First-principles data

DFT (PBE) gives tetragonal ordered Hf0.5Zr0.5SiO4 (I-4m2, #119) (+1% biaxial strain parallel to (110)) a volume of 11 Å³/atom.
In experiments on Pb2O3 (P21/c), the volume is 15.28 Å³/atom (diffraction). PET-MAD-S 1.6 (machine-learned potential) predicts that orthorhombic lead sesquioxide (Pb2O3) (Cmcm, #63) has a volume of 15 Å³/atom.
PET-OMat-S (machine-learned potential) predicts that trigonal ordered Sn0.125Ge0.75Si0.125 (P3m1, #156) has a volume of 25 Å³/atom.
DFT-LDA predicts that AlB3N2As2 (Pmm2) has a volume of 13 Å³/atom.
DFT (PBE) predicts that rhombohedral ordered Mg0.2Hg0.2Zn0.6S (R3m, #160) has a volume of 22 Å³/atom.
As measured, unstrained SiC (P3m1) has a volume of 10.35 Å³/atom (diffraction). DFT (PBEsol) predicts that 14H-silicon carbide (-3% biaxial strain parallel to (10-10)) has a volume of 10 Å³/atom.
DFT (PBEsol) gives TaNb2Mo3Co7 (R3m) a volume of 13 Å³/atom.
In experiments on SiO2 (P3221), the volume is 12.55 Å³/atom (diffraction). MACE-MPA-0 (machine-learned potential) predicts that orthorhombic silica (SiO2) (Pccn, #56) has a volume of 14 Å³/atom.
DFT (PBE) predicts that tetragonal Ni3V3Sb4 (I-4, #82) has a volume of 17 Å³/atom.
PET-OMat-S (machine-learned potential) gives hexagonal VNb4N5 (P-6m2, #187) (+1% biaxial strain parallel to (0001)) a volume of 11 Å³/atom.
SevenNet-l3i5 (machine-learned potential) predicts that tetragonal ordered Hf0.25Ti0.75O2 (P-42m, #111) has a volume of 10 Å³/atom.
r2SCAN meta-GGA gives orthorhombic AuSr2P (Cmcm, #63) a volume of 31 Å³/atom.